In experiments on CrCl3 (R-3), the ordered moment is 2.86 μB (single crystal, for Cr, 5.5 K, single-crystal neutron diffraction). LDA predicts that rhombohedral chromium(III) chloride has a largest spin moment on one atom of 3.123 μB.
HSEsol predicts that a sheet of GeCrTe3 in R-3 (2 layers) has a largest spin moment on one atom of 3.397 μB.
LDA predicts that the neutral point defect V_W in 2H-tungsten disulfide (+2.4% biaxial strain in the (0001) plane, 24-atom supercell) has a largest spin moment on one atom of 0.001 μB.
PBEsol predicts that the neutral point defect V_Y in CeY2H9 in P-3m1 (36-atom simulation cell) has a largest spin moment on one atom of 0.189 μB.
LDA gives a nanosheet of chromium oxybromide in Pmmn (number of layers: 2) a largest spin moment on one atom of 2.397 μB.
optB88-vdW gives the point defect Co_Pd in PtPdCs4C4 in P-3m1 (on 1 of 4 sublattice sites) a largest spin moment on one atom of 1.080 μB.
rVV10 predicts that a nanosheet of H2CrO2 in Cmc21 (number of layers: 2) (remark: not the ground state) has a largest spin moment on one atom of 2.973 μB.
PBEsol predicts that the (001) FeKCl3 surface in Pnma (21.3 Å slab) has a largest spin moment on one atom of 3.419 μB.
Measurements on Mn3O4 (I41/amd) find an ordered moment of 4.34 μB (hausmannite, for Mn, 4.7 K, tetrahedral A site). PBE+U predicts that hausmannite (manganese(II,III) oxide) has a largest spin moment on one atom of 4.481 μB.
AM05 predicts that NbHf2TiO8 in C2/m has a largest spin moment on one atom of 0.117 μB.
rev-vdW-DF2+U predicts that VRbF3 in Pm-3m has a largest spin moment on one atom of 2.732 μB.
LDA gives the (10-10) surface of RbFeMo2O8 in P-3m1 (14.6 Å film) a largest spin moment on one atom of 1.214 μB.
rev-vdW-DF2 predicts that a nanosheet of ZnMnBr4 in P2/m (1-layer) has a largest spin moment on one atom of 4.389 μB.
PBE predicts that the neutral point defect V_O (next to 2 Zr) in TiZrBa2O6 in P4mm (40-atom simulation cell) has a largest spin moment on one atom of 0.000 μB.
PBE+U gives MnOF in Pnma a largest spin moment on one atom of 3.853 μB.
HSE06 gives Mn2BiSbO6 in R3 a largest spin moment on one atom of 4.047 μB.
PBE predicts that GaFeF5 in C2/m has a largest spin moment on one atom of 3.658 μB.
PBE+U gives the (110) chromium tantalate surface in I41md (9.3 Å slab) a largest spin moment on one atom of 2.938 μB.
PBEsol gives the (11-20) CdCrSTe surface in P3m1 (3.8 Å slab) a largest spin moment on one atom of 3.309 μB.
As measured, NiO (R-3m) has an ordered moment of 2 μB (rhombohedral, for Ni, neutron diffraction). PBE+U gives NiO in R-3m a largest spin moment on one atom of 1.648 μB.
PBEsol gives the (100) AuCeSb2 surface in P4/nmm (6.6 Å slab) a largest spin moment on one atom of 0.635 μB.
PBE predicts that a nanosheet of chromium tribromide in R-3 (1-layer) has a largest spin moment on one atom of 2.759 μB.
PBE+U predicts that the (001) surface of Fe2TeO6 in P42/mnm (13.4 Å film) (remark: not the ground state) has a largest spin moment on one atom of 4.121 μB.
rev-vdW-DF2 predicts that NiO8Cl2 in R-3 has a largest spin moment on one atom of 1.585 μB.